MgMn$_{2}$Rh$_{4}$Hg$_{2}$H (space group I4/mmm) by r²SCAN => average volume per atom 15 Å³ per atom
GeV2O4 (space group Fd-3m) by r²SCAN => largest atomic magnetic moment 2.07 μ_B, saturation magnetisation μ_0M_s 0.00 T, energy advantage of parallel spin alignment over the best alternative arrangement -338.9 meV per magnetic atom
In2Ge2O7 (space group Fd-3m) by r²SCAN => average volume per atom 11 Å³ per atom; vs expt.: In2Ge2O7 (C2/m): volume = 12.73 Å³/atom (300 K, diffraction)
CaNiSi (space group P4/nmm) by a learned potential, on slabs that it relaxed and DFT didn't => Wulff-averaged surface energy from slabs optimized by a machine learning interatomic potential without DFT relaxation 0.96 J m⁻², percentage area of the dominant form in the equilibrium habit, from slabs optimised with a machine-learned interatomic potential and not DFT 40 %, flatness of the Wulff polyhedron based on surface slabs relaxed only with a machine-learned force field 1.72, elongation of the Wulff polyhedron based on surface slabs relaxed by a machine-learned force field instead of DFT 1, Wulff shape sphericity (MLIP-relaxed slabs, no DFT relaxation) 0.87
ScVCo2Bi2 (space group I-42d) by r²SCAN => heat of formation -0.2 eV/atom
Cu$_{2}$HgO$_{4}$(211) slab (space group I4$_{1}$/a) by r2SCAN+U+rVV10 => vacuum work function 6.3 eV
Pt$_{14}$CuGe (space group P4/mmm) by r²SCAN => shear modulus G 60 GPa, E 167 GPa
V2O5 (space group P4mm) by HSE => calculated minimum direct energy gap 2.48 eV, D$_{calc}$ 3.07 g cm⁻³, decomposition energy (negative if stable) 16 meV atom⁻¹; vs expt.: V2O5 (Pmmn): smallest direct gap = 2.3 eV (powder, diffuse reflectance); V2O5 (orthorhombic, Pmmn): density = 3.352 g/cm³ (298 K)
Li$_{6}$MgTe$_{4}$ (space group P4$_{2}$/nmc) by r2SCAN, over all directions => electron effective mass m* 0.38 mₑ
PdTi$_{2}$AsTe$_{2}$(0001) slab (space group R$\bar{3}$m) by r²SCAN => surface energy 0.3 J m⁻²
rhombohedral perovskite cesium germanium trichloride by r2SCAN+rVV10 => D$_{calc}$ 3.37 g cm⁻³, decomposition energy (negative if stable) -16 meV atom⁻¹, cohesion energy 3.35 eV/atom; vs expt.: CsGeCl3 (hexagonal): density = 3.15 g/cm³ (298 K)
TiSn5O12 (space group P2/c), interstitial H by the study of a defect in HSE06 (with r2SCAN+rVV10's lattice and size correction) => HSE06 ΔE$_{form}$(H_i, q = +1) at the top of the valence band with the chemical potential taken from H$_{2}$ gas -2.57 eV
TlY2Cl7 (space group P21/c) by r2SCAN+rVV10 => D$_{calc}$ 3.90 g cm⁻³, decomposition energy (negative if stable) -10 meV atom⁻¹, cohesion energy 4.46 eV/atom; vs expt.: TlY2Cl7 (phase not stated): density = 3.77 g/cm³ (single crystal, 5% Ce-doped)
La$_{2}$Rh (space group Pnnm) by r²SCAN => calculated energy band gap 0.0 eV
ZnGaPS (space group R3m) by HSE => calculated minimum direct energy gap 2.90 eV
Cd$_{4}$Te$_{3}$Se (space group P$\bar{4}$3m) by HSE => calculated minimum direct energy gap 1.44 eV